Q: What does DFT-r2SCAN give for β-tin(IV) nitride?
A: The cell volume per atom is 16.7 A^3/atom.

Q: What does r²SCANh give for K2HgSnSe4 in I-42m (-3% biaxial strain in the (001) plane)?
A: The cell volume per atom is 27.5 A^3/atom.
When unstrained K2HgSnSe4 (I-42m) is measured, the volume is 28.27 Å³/atom (diffraction).

Task: estimate the DFT-HSE06 result for Y$_5$SbBi$_4$ in Immm, #71.
Answer: cell volume per atom 31.0 A^3/atom

Task: estimate the HSE12 result for Pt$_2$AuCu$_5$ in I4/mmm, #139.
Answer: cell volume per atom 13.6 A^3/atom